Within vdW-DF-cx, the (010) ordered Rb0.5K0.5LaTe2 surface (C2/m, #12) (4.7 Å thin film) is found to have an E_vac − E_VBM of 4.82 eV.
Within DFT-PBEsol, a (110)-oriented surface of Fe-Pt-Ni compound FePtNi2 (Pmmm, #47) (8.4 Å thin film) is found to have a work function Φ of 5.25 eV.
Within DFT-r2SCAN, the (11-20) CuPt-ordered GaP0.5As0.5 surface (R3m, #160) (7.8 Å thin film) is found to have an average nearest-neighbor distance ⟨dNN⟩ of 2.358 Å, a slab thickness between the outermost nuclei of 6.547 Å and a smallest interatomic separation of 2.322 Å.
CdHg2STe2 (P3m1) was studied in DFT-PBE (remark: doubtful), where its Hill shear modulus equals 12.36 GPa, its Young's modulus E in the Hill approximation equals 33.52 GPa, its C11 equals 57.72 GPa, its C12 equals 32.08 GPa, its C13 equals 25.66 GPa and its C33 equals 67.10 GPa.
A neutral cadmium vacancy in ordered Zn0.5Cd0.5Se (R3m, #160) (28-site supercell) was studied in DFT-PBEsol (remark: doubtful: the moment doesn't fit the electron count, so bands are partly filled on this k-mesh), where its net magnetic moment of the simulation cell (spin only) equals 0.542 Bohr magnetons and its maximum site-projected spin moment equals 0.046 Bohr magnetons.
A neutral scandium vacancy (site 2 of 2) in ordered ScTa0.5Nb0.5O4 (P2, #3) (24-atom supercell, referenced to the pure elements) was studied in DFT-PBE, where its defect formation enthalpy ΔHf equals 13.97 eV.
rutile MgF2 was studied in PBEsol+D3, where its volume per atom equals 11.1 A^3/atom. In the lab, MgF2 (P42/mnm) shows a volume of 10.88 Å³/atom (diffraction).
Within HSE06@PBE, a sheet of WMoO6 (Pmc21) (2 layers) is found to have a calculated minimum vertical band gap of 3.314 eV.
MgHgSi2O6 (R3) was studied in r2SCAN+D3(BJ) (remark: doubtful: it includes the strain energy of another functional's geometry), where its enthalpy of formation equals -2.40 eV atom⁻¹.
Within DFT-PBEsol, chlorine replacing oxygen in nickel oxide NiO (R-3m, #166) (substituted fraction x = 1/14) (remark: doubtful) is found to have a net magnetic moment of the simulation cell (spin only) of 0.000 Bohr magnetons and a maximum site-projected spin moment of 1.259 Bohr magnetons.
Within PET-OMAD-S (machine-learned potential), the (100) W3Ge2Si4 surface (C2/m, #12) (11.9 Å thin film) is found to have a surface energy of 2.66 J/m^2.
Within DFT-r2SCAN, tin replacing bismuth (3-fold site) in alpha-Bi2Pd (C2/m, #12) (dopant: Sn, 12.5%) is found to have a DOS within ~0.4 eV of EF of 0.419 states/eV per atom.
Within DFT-r2SCAN, a (001)-oriented surface of zirconium oxide ZrO2 (Pnma, #62) (9.7 Å thin film) is found to have an E_vac − E_VBM of 6.39 eV.
Within revPBE+D3(BJ), a neutral Te vacancy in wurtzite CdTe (P63mc) (36-atom cell, Te-rich) (remark: doubtful: it includes the strain energy of another functional's geometry) is found to have a defect formation enthalpy ΔHf of 2.43 eV.
Within HSE06@PBE, the (11-20) surface of CuPt-ordered InGaP2 (R3m) (6.0 Å film) is found to have an E_vac − E_VBM of 5.72 eV.
Within DFT-r2SCAN, a neutral B interstitial in 6R-TaS2 (R3m) (24-atom cell, S-rich) (remark: doubtful: it includes the strain energy of another functional's geometry) is found to have a defect formation enthalpy ΔHf of 0.97 eV.